{"formula": "GaAl2BN4", "sg": "P-6m2", "xc": "PBE+D3(BJ)", "lattice constant a [Å]": 3.046, "lattice constant c [Å]": 11.95, "density [g/cm³]": 3.295, "mean distance to the nearest neighbour [Å]": 1.758, "shortest distance from Al to its first shell of neighbours [Å]": 1.758, "longest distance from Al to its first shell of neighbours [Å]": 1.758}
{"formula": "intermetallic FePtNi6", "sg": "P4/mmm", "case": "-0.75% uniaxial strain along [001]", "xc": "PBE", "lattice constant a [Å]": 3.616, "lattice constant c [Å]": 7.120, "density [g/cm³]": 10.76, "mean distance to the nearest neighbour [Å]": 2.502, "shortest distance from Fe to its first shell of neighbours [Å]": 2.483, "longest distance from Fe to its first shell of neighbours [Å]": 2.557}
{"formula": "Rb2PtI6 (rubidium hexaiodoplatinate)", "sg": "Fm-3m", "xc": "r2SCAN", "lattice constant a [Å]": 11.38, "density [g/cm³]": 5.089, "mean distance to the nearest neighbour [Å]": 2.989, "expt.": "a = 11.217 Å (diffraction)"}
{"formula": "intermetallic EuPd4Bi12", "sg": "Im-3", "xc": "PBE+U", "lattice constant a [Å]": 10.02}
{"formula": "MgCd5Se3Te3", "sg": "P3m1", "case": "-1% uniaxial strain along [0001]", "xc": "PBEsol", "lattice constant a [Å]": 4.455, "lattice constant c [Å]": 21.54, "density [g/cm³]": 5.409, "mean distance to the nearest neighbour [Å]": 2.691, "shortest distance from Se to its first shell of neighbours [Å]": 2.624, "longest distance from Se to its first shell of neighbours [Å]": 2.680}
{"formula": "Ba2MnFeO6", "sg": "P4/mmm", "case": "+2% biaxial strain in the (001) plane", "xc": "PBEsol", "lattice constant a [Å]": 3.964, "lattice constant c [Å]": 7.658, "density [g/cm³]": 6.642, "mean distance to the nearest neighbour [Å]": 2.105, "shortest distance from Ba to its first shell of neighbours [Å]": 2.756, "longest distance from Ba to its first shell of neighbours [Å]": 2.803}
{"formula": "Ti3Pt", "sg": "Pm-3n", "xc": "PBE", "lattice constant a [Å]": 5.040, "density [g/cm³]": 8.787, "mean distance to the nearest neighbour [Å]": 2.594, "shortest distance from Ti to its first shell of neighbours [Å]": 2.520, "longest distance from Ti to its first shell of neighbours [Å]": 3.086, "expt.": "a = 5.024 Å (A15)"}
{"formula": "ordered RuGe0.25Si0.75", "sg": "R3", "xc": "PBEsol", "lattice constant a [Å]": 6.656, "lattice constant c [Å]": 8.252, "density [g/cm³]": 8.829, "mean distance to the nearest neighbour [Å]": 2.395, "shortest distance from Si to its first shell of neighbours [Å]": 2.386, "longest distance from Si to its first shell of neighbours [Å]": 2.967}